Simulation summary

## monoclinic MgNi10Fe14O32 (space group C2/m)
r2SCAN results
total magnetic moment per atom: 0.00 Bohr magnetons per atom

## Ti6MnGe (space group P-4)
r2SCAN results
total magnetic moment per atom: 0.08 Bohr magnetons per atom

## low-temperature tetragonal Pr2NiO4
r2SCAN+U results
remark: 4f moments left out
total magnetic moment per atom: 0.00 Bohr magnetons per atom

## triclinic Mg2Ti2Se5 (space group P1)
r2SCAN+rVV10 results
remark: the magnetic order is undecided
total magnetic moment per atom: 0.11 Bohr magnetons per atom

## SrSc3As3 (space group P4/mmm)
r2SCAN results
remark: the magnetic order is undecided
total magnetic moment per atom: 0.01 Bohr magnetons per atom

## hexagonal WReC (space group P63mc)
r2SCAN results
total magnetic moment per atom: 0.00 Bohr magnetons per atom

## rhombohedral Mg11Ni2Mn7Ge10O40 (space group R-3m)
r2SCAN results
total magnetic moment per atom: 0.00 Bohr magnetons per atom

## trigonal LiTiSCl3 (space group P-31m)
rev-vdW-DF2 results
total magnetic moment per atom: 0.00 Bohr magnetons per atom

## monoclinic Sr5CoP4 (space group P21/m)
r2SCAN results
total magnetic moment per atom: 0.00 Bohr magnetons per atom

## monoclinic Ca2Cu5Co4AuGe4O24 (space group P2/m)
r2SCAN results
total magnetic moment per atom: 0.05 Bohr magnetons per atom

## tetragonal Fe2MoO6 (space group P-421m)
r2SCAN+U results
total magnetic moment per atom: 0.00 Bohr magnetons per atom

## orthorhombic NbP2Se7 (space group F222)
r2SCAN+rVV10 results
total magnetic moment per atom: 0.00 Bohr magnetons per atom

## 1T-TiSe2
r2SCAN+rVV10 results
total magnetic moment per atom: 0.00 Bohr magnetons per atom

## rhombohedral CuFeSc2O5 (space group R3m)
r2SCAN+U results
total magnetic moment per atom: 0.00 Bohr magnetons per atom

## tetragonal FeGe (space group P4/mmm)
r2SCAN results
total magnetic moment per atom: 0.00 Bohr magnetons per atom
lab value: FeGe (cubic B20, P213): saturation moment per atom 0.5 μB

## tetragonal BaAuInO4 (space group P4/nmm)
r2SCAN results
total magnetic moment per atom: 0.00 Bohr magnetons per atom

## Mg4NiMn3O8 (space group R-3m)
r2SCAN+U results
total magnetic moment per atom: 0.00 Bohr magnetons per atom

## trigonal Sc4B3Bi (space group P3m1)
r2SCAN results
remark: the magnetic order is undecided
total magnetic moment per atom: 0.07 Bohr magnetons per atom

## tetragonal ScRhP (space group P4/nmm)
r2SCAN results
total magnetic moment per atom: 0.00 Bohr magnetons per atom

## trigonal Ti3Nb2Mn6Al (space group P-3m1)
PBEsol results
total magnetic moment per atom: 0.00 Bohr magnetons per atom

## triclinic Sr2FeAuS4 (space group P-1)
r2SCAN results
total magnetic moment per atom: 0.00 Bohr magnetons per atom

## spinel Ni2GeO4
r2SCAN+U results
total magnetic moment per atom: 0.00 Bohr magnetons per atom

## monoclinic Al4GeC2 (space group P21)
r2SCAN results
total magnetic moment per atom: 0.00 Bohr magnetons per atom

## orthorhombic SrMnO2(SO4) (space group Pnma)
r2SCAN+U results
total magnetic moment per atom: 0.00 Bohr magnetons per atom